Computed values

formula; space group; case; functional; remark; calculated energy band gap [eV]; experimental value
Li5CdSnSb; R3m; -; HSE06; -; 0.13; -
Na3AgS2; R-3c; -; r²SCAN; -; 2.65; -
Sc12Ru4InGa; Immm; -; r²SCAN; -; 0.00; -
Cs2AsF5; I4mm; -; PBE0; -; 6.82; -
V2Pt3; Pmm2; -; r2SCAN+D4; -; 0.00; -
TlLuSe2; R-3m; -; HSE06+D3; -; 1.41; -
BaThBr6; C2/c; -; HSE06; -; 4.93; -
BaCa2Tl; I-4; -; r2SCAN+rVV10; -; 0.00; -
NaAlH4; Cmcm; -; GW (G₀W₀@r2SCAN); -; 4.93; -
BaS3; P-421m; start: r²SCAN; GW (G₀W₀@r2SCAN); -; 3.02; BaS3 (P-421m): band gap 2.51 eV (nanostructure, diffuse reflectance)
Mg3WN4; P2/c; -; r²SCAN; -; 1.81; -
Sr3TeO6; R-3; -; PBE; -; 3.07; -
Bi2AcO4I; P4/mmm; -; r2SCAN+rVV10; -; 1.53; -
La4Sn2BrCl3; P3m1; -; HSE06; -; 0.46; -
Hf7O8N4; P1; -; HSE06; -; 4.62; -
Cs3InSn4; Pmn21; -; HSE06; -; 1.13; -
InAcO3; Pnma; -; HSE06; -; 3.92; -
RbTaO3; Pm-3m; -; r2SCAN+rVV10; -; 2.52; -
ThO(CN2); P21/m; -; HSE06; -; 4.34; -
Na3Tm5Ag2Te10; C2/m; -; HSEsol; 4f levels left out; 1.59; -
K2ThI6; P-31m; -; HSE06; -; 4.32; -
Na2CdGeO4; Pmn21; -; HSE06; -; 3.76; -
Mg3VO4; Cmmm; -; HSE06; -; 3.18; -
Bi2O3; Pna21; -; r²SCAN; -; 2.56; Bi2O3 (α, monoclinic, P21/c): band gap 2.85 eV